DFT results

r2SCAN gives CuTi₂Zr (P4/mmm, No. 123) (remark: metallic, and in good metals electrons carry most of the heat) a carrier thermal conductivity at room temperature according to the Wiedemann–Franz law of 10 W/mK, a bulk-to-shear modulus ratio of 2.40, a longitudinal speed of sound of 5.47 km s⁻¹, a sound velocity vT (shear mode) of 2.83 km s⁻¹, a mean sound speed of 3.17 km s⁻¹, a ΘD of 366 K and a minimum lattice thermal conductivity of 0.93 W/mK. r2SCAN gives Sb2P5O16 (Pc) a total spin magnetic moment with spin-orbit coupling of 1.00 μB per formula unit. r2SCAN predicts that IrLaNi₂ (R-3m, No. 166) has an E_f of -0.41 eV per atom. r2SCAN+rVV10 gives BiCaSc (P4/nmm, No. 129) a net magnetization of 0.00 μB per atom. r2SCAN+U gives AlNpO₃ (R-3c, No. 167) a V/N of 10.6 Å^3/atom. r2SCAN gives FeCo4 (I4/mmm) a V/N of 11.2 Å^3/atom. r2SCAN predicts that GdCmS₃ (Pnma, No. 62) has a size of the spin moment per gadolinium atom with spin-orbit interaction included of 6.94 Bohr magnetons and a Cm spin moment magnitude (with SOC) of 6.53 Bohr magnetons. r2SCAN shifted to the HSE06 gap predicts that AlRuO4 (P21/c) has a long-wavelength refractive index of 2.87, a high-frequency relative permittivity of 8.25, an index of refraction at 589 nm of 4.30, a birefringence in the long-wavelength limit of 0.231, a birefringence at 589 nm of 1.402 and a photon energy at which the direct absorption coefficient reaches 1 μm⁻¹ of 1.89 eV. r2SCAN + spin-orbit coupling predicts that Mg₂NiO₄ (Imma, No. 74) has a spin-orbit-induced spin splitting in the valence band of 0.00 meV, a spin-splitting parameter α of the valence band of 0.00 eV Å, a CB spin splitting of 0.00 meV and a CB spin-splitting coefficient α of 0.00 eV Å. r2SCAN gives Nb2Zn3Al3 (Pmmm) an ε1 at 633 nm of 8.1 and an imaginary permittivity ε″ at 633 nm of 17. r2SCAN predicts that HfCuAs2 (P4/nmm) has a magnitude of e²qQ/h at the Cu site of 2.99 MHz and a position of the highest-frequency peak in the copper NQR spectrum of 1.50 MHz. r2SCAN gives LiCeClF4 (C2/m) a principal component of the electric field gradient at the lithium site of 0.09 ×10²¹ V/m², an EFG asymmetry (Li) of 0.65, a magnitude of e²qQ/h at the Li site of 0.087 MHz, a position of the highest-frequency peak in the lithium NQR spectrum of 0.047 MHz, a principal component of the electric field gradient at the cerium site of -4.08 ×10²¹ V/m² and an EFG asymmetry (Ce) of 1. r2SCAN predicts that N₃WY (Cmcm, No. 63) has an average QTAIM charge of Y of 2.15 e, an average QTAIM charge of W of 2.45 e and an average QTAIM charge of N of -1.53 e. r2SCAN+rVV10 gives Ca₆S₅ (C2/m, No. 12) a bulk-to-shear modulus ratio of 1.41, a longitudinal speed of sound of 6.52 km s⁻¹, a sound velocity vT (shear mode) of 3.93 km s⁻¹, a mean sound speed of 4.35 km s⁻¹, a ΘD of 444 K and a minimum lattice thermal conductivity of 0.94 W/mK. r2SCAN gives Ge₄La₂Pd₃Sc (P-4m2, No. 115) a ρλ along the worst axis of 74.0 ×10⁻¹⁶ Ω m². r2SCAN gives Cs₃H₅Mg (I4/mcm, No. 140) a bulk elastic modulus of 12 GPa. r2SCAN predicts that Yb2O3 (Ia-3) has an E_f of -3.47 eV per atom. As measured, it has a formation enthalpy of -1814 kJ/mol (powder, 298 K, combustion calorimetry). r2SCAN+U+rVV10 predicts that Ag₅Br₁₂Cu (P-1, No. 2) has a max. atomic-sphere spin moment ms of 0.48 Bohr magnetons. r2SCAN predicts that C₂Nb₃ScSn₂ (P3m1, No. 156) has a L* value of 75, a colour parameter a* of 2, a yellowness (b*) of 2 and a CIE 1976 a,b chroma of 3. r2SCAN gives BeH₄Li₂ (I-42m, No. 121) a VB1–VB2 splitting of 0.91 eV. r2SCAN predicts that F₇SiY (P2₁, No. 4) has an electron density-of-states effective mass of 8.0 m₀, an effective density of states in the conduction band at room temperature of 5.7e+20 per cm³, a gap to the next-higher conduction band of 0.06 eV, a hole mass of 40 m₀, a hole DOS mass mdh of 28 m₀ and an effective valence band density of states (300 K) of 3.8e+21 per cm³. HSE06 predicts that Ba3In2Si2 (Immm) has a calculated Eg of 0.00 eV. r2SCAN predicts that CoFeRh₂ (P4/mmm, No. 123) has an interband contribution to ε2 at 0.5 eV of 30, an interband contribution to ε2 at 0.75 eV of 41, an interband contribution to ε2 at 1 eV of 49, an interband contribution to ε2 at 1.25 eV of 35, an interband contribution to ε2 at 1.5 eV of 26 and an interband contribution to ε2 at 2 eV of 23. r2SCAN+U gives F₈Fe₂Hf (I-42m, No. 121) a Curie–Weiss temperature of -21 K.